formula; symmetry; theory; remark; result; measured
Sc3Te2Se; C2/m; r2SCAN+rVV10; -; "ρ 5.52 g/cm³; decomposition energy (negative if stable) 65 meV/atom; crystal binding energy relative to isolated atoms 4.85 eV atom⁻¹; D(EF) 0.39 per eV per atom"; -
Al2(CN2)3; R-3c; r2SCAN+rVV10; -; computed energy band gap 3.39 eV; -
CaPd; Pm-3m; BEEF-vdW; -; formation energy -0.72 eV atom⁻¹; -
wurtz-stannite Ag2CdSiS4; -; evGW0 from r2SCAN; -; lowest direct quasiparticle bandgap at the evGW₀ level 2.56 eV; band gap 2.56 eV (powder, diffuse reflectance)
Fe2Ni3; C2/m; DFT-r2SCAN; -; "equilibrium crystal shape (ECS) elongation 1.02; equilibrium morphology flatness 1.01; relative area of the most exposed facet family in the Wulff construction 32 %; average surface energy γ_avg of the Wulff particle 2.32 J/m^2; formation energy ΔEf for a 5 nm crystallite 0.131 eV atom⁻¹; equilibrium crystal shape (ECS) sphericity Ψ 0.94"; -
(010) Ti4TaIr surface; C2/m; DFT-r2SCAN; on (010), O next to Ti, H to Ir and Ti; transition-state energy ETS for dissociative adsorption of H2O (r²SCAN) -0.999 eV; -
HfVO4; P2/c; r2SCAN+U, quasi-harmonic to first order; -; "αV/3 (300 K, r2SCAN+U) 6.5 ×10⁻⁶ K⁻¹; r²SCAN+U average coefficient of linear thermal expansion between 300 and 1000 K 7.8 ×10⁻⁶ K⁻¹; average Grüneisen parameter at 300 K (r2SCAN+U) 1.55; αK_T at 300 K from r²SCAN+U 4.58 MPa/K"; -
SrCu4P3; P4/mmm; DFT-r2SCAN; -; "shear modulus G 55 GPa; modulus of elasticity 141 GPa"; -